Computed values

compound  symmetry  case  measured  method  remark  result
KHTe2O6F2  P-1  -  -  r2SCAN+rVV10  -  volume 15.2 A^3/atom
Mg3Hg4Cd8SnS16  Pm, #6  -  -  HSEsol  -  volume 24.5 A^3/atom
BaSc35As25S10  Pmm2, #25  -  -  DFT-r2SCAN  -  enthalpy of formation -1.73 eV per atom
Ba2MoO3F4  Cc, #9  -  -  DFT-r2SCAN  -  bulk modulus K 64 GPa
RuAl2  P6222, #180  -  -  DFT-r2SCAN  -  total magnetic moment per atom 0.00 μ_B/atom
Fe2Ir3  R-3m  (0001) surface  -  DFT-r2SCAN  -  surface energy σ 1.79 J m-2
La3O4I  P4/mmm, #123  -  -  DFT-r2SCAN  -  bulk modulus K 57 GPa
Al4Ge3O12  C2/c, #15  -  -  a search for surface states (r2SCAN)  may differ on a face or cut of like energy  calculated band gap of the surface at the semilocal level 4.14 eV
Cu2Be3O5  I-4m2  -  -  r2SCAN+U  -  enthalpy of formation -2.13 eV per atom
lanarkite-type Pb2MoO5  -  -  -  DFT-r2SCAN  -  modulus of elasticity in shear 16 GPa; modulus of elasticity 42 GPa
Cs4Li4Cu2Ga2Se5S3  P1, #1  -  -  DFT-r2SCAN  -  enthalpy of formation -1.20 eV per atom
Sb2SiO5  C2/c  -  -  DFT-HSE06  -  volume 14.2 A^3/atom
Sr3Ga2SnGe3O14  P321, #150  -  -  DFT-r2SCAN  -  crystal density 5.13 g/cm3; E_hull (compound itself excluded from the hull) 2 meV atom⁻¹; cohesion energy 5.17 eV per atom
Ba4HfTi3O12  I4mm, #107  -  -  r2SCAN+rVV10  -  total magnetic moment per atom 0.00 μ_B/atom
YBi4Te2  R-3m, #166  -  -  r2SCAN+D4  -  calculated VBM–CBM gap 0.00 eV
CsY2CuTe2Se2  P3m1  -  -  r2SCAN+rVV10  -  volume 30.2 A^3/atom
SrY2PO2N3  Fmm2, #42  -  -  DFT-HSE06  -  calculated minimum direct band gap 3.03 eV; calculated band gap with SOC 2.79 eV
Cs7K2Ag3As2I6  R-3m  -  -  r2SCAN+rVV10  -  volume 39.4 A^3/atom
MnO2  Pbca, #61  -  MnO2 (P42/mnm): ordered moment = 2.34 μB (for Mn)  DFT-r2SCAN  -  highest magnetic moment on any atom 2.38 μB; magnetization 0.00 T; FM stabilisation energy against the most favourable competing order -50 meV per magnetic atom
RbKCuTaSe4  F222, #22  -  -  r2SCAN+rVV10  -  enthalpy of formation -1.10 eV per atom
Ta2NbHg  P4/nmm, #129  (001)-oriented surface, sites: 1  -  RPA, on RPBE's structures  -  RPA adsorption energy of H 0.10 eV
MgNiIr5CdB2  P42/mnm, #136  -  -  DFT-r2SCAN  the magnetic order is undecided  total magnetic moment per atom 0.13 μ_B/atom
Ti5Ga2  Imma, #74  -  -  DFT-PBEsol  -  modulus of elasticity in shear 62 GPa; modulus of elasticity 161 GPa
La8Ni3CoO16  C2/m, #12  -  -  r2SCAN+U  -  bulk modulus K 135 GPa
CuHgSiPS2  C2221, #20  -  -  DFT-HSE06  -  calculated minimum direct band gap 1.85 eV; calculated band gap with SOC 1.83 eV; crystal density 5.31 g/cm3; E_hull (compound itself excluded from the hull) 51 meV atom⁻¹
ScSiTeSe2  P-1  -  -  r2SCAN+rVV10  -  modulus of elasticity in shear 18 GPa; modulus of elasticity 44 GPa
FeRh  P4/nmm, #129  -  FeRh (Pm-3m): Young's modulus = 170 GPa (measured Young's modulus)  DFT-r2SCAN  -  modulus of elasticity in shear 89 GPa; modulus of elasticity 233 GPa
Mg3Cd4Zn8SnSe16  P-4m2  -  -  HSEsol  -  calculated VBM–CBM gap 0.66 eV
Nb2SiSe2  P63/mmc, #194  -  -  DFT-r2SCAN  -  crystal density 6.18 g/cm3; E_hull (compound itself excluded from the hull) 211 meV atom⁻¹; cohesion energy 5.21 eV per atom; N(EF) 0.39 per eV per atom
K3GaSiO5  Pna21, #33  -  -  DFT-r2SCAN  -  crystal density 3.08 g/cm3; E_hull (compound itself excluded from the hull) 24 meV atom⁻¹; cohesion energy 4.74 eV per atom
Ti4Re2O  Fd-3m  -  -  DFT-r2SCAN  -  enthalpy of formation -1.01 eV per atom
GeTa4Te4  Pbam  (120) surface  -  r2SCAN+rVV10  -  surface energy σ 0.18 J m-2